Calculated properties

| Formula | Symmetry | Theory | Electronic part of the relative permittivity at the r²SCAN level | experiment |
|---|---|---|---|---|
| PbSnO2 | Imma | DFT (r2SCAN) | 6.58 | - |
| Na2HgO2 | I4/mmm | DFT (r2SCAN) | 3.45 | - |
| Cl4I2PtRb2 | I4/mmm | DFT (r2SCAN) | 4.56 | - |
| O4PbS | I-42m | DFT (r2SCAN) | 3.33 | - |
| sodium bismuth oxide (NaBiO2) | C2/c | DFT (r2SCAN) | 4.76 | - |
| alpha-ZrNCl | Pmmn | DFT (r2SCAN) | 5.00 | ZrNCl (R-3m): electronic permittivity 5 (in the basal plane, optical reflectivity) |
| HLuMoO5 | P21/c | DFT (r2SCAN) | 3.86 | - |
| Al3BO16P4 | I-4 | DFT (r2SCAN) | 2.21 | - |
| sodium arsenide (Na3As) | P63/mmc | DFT (r2SCAN) | 7.15 | - |
| alpha-AlLiO2 | R-3m | DFT (r2SCAN) | 2.91 | - |
| 2H-LiS2Ta | - | DFT (r2SCAN) | 10.90 | - |
| K3S2Se | P31m | DFT (r2SCAN) | 3.14 | - |
| wurtzite MgS | - | DFT (r2SCAN) | 3.76 | MgS (rock-salt, Fm-3m): electronic permittivity 5.11 |
| lutetium yttrium oxide (LuYO3) | Cm | DFT (r2SCAN) | 4.09 | - |
| cesium copper selenide (CsCuSe4) | P21 | DFT (r2SCAN) | 6.41 | - |
| NaSbSe2 | C2/c | DFT (r2SCAN) | 8.72 | - |
| STeZn2 | P-4m2 | DFT (r2SCAN) | 6.72 | - |
| rubidium arsenide (Rb3As7) | P-1 | DFT (r2SCAN) | 4.93 | - |
| cubic perovskite Br3CdCs | Pm-3m | DFT (r2SCAN) | 3.76 | - |
| SrTa2O3(BO3)2 | R32 | DFT (r2SCAN) | 3.81 | - |
| rubidium potassium sodium phosphide (Rb3KNa2P2) | P-3m1 | DFT (r2SCAN) | 5.80 | - |
| AsLu2Se2Tl | P-3m1 | DFT (r2SCAN) | 9.38 | - |
| Rb2SiCl6 | Fm-3m | DFT (r2SCAN) | 2.77 | - |
| chalcopyrite CuAlSe2 | I-42d | DFT (r2SCAN) | 6.88 | electronic permittivity 6.3 (chalcopyrite, from refractive index squared) |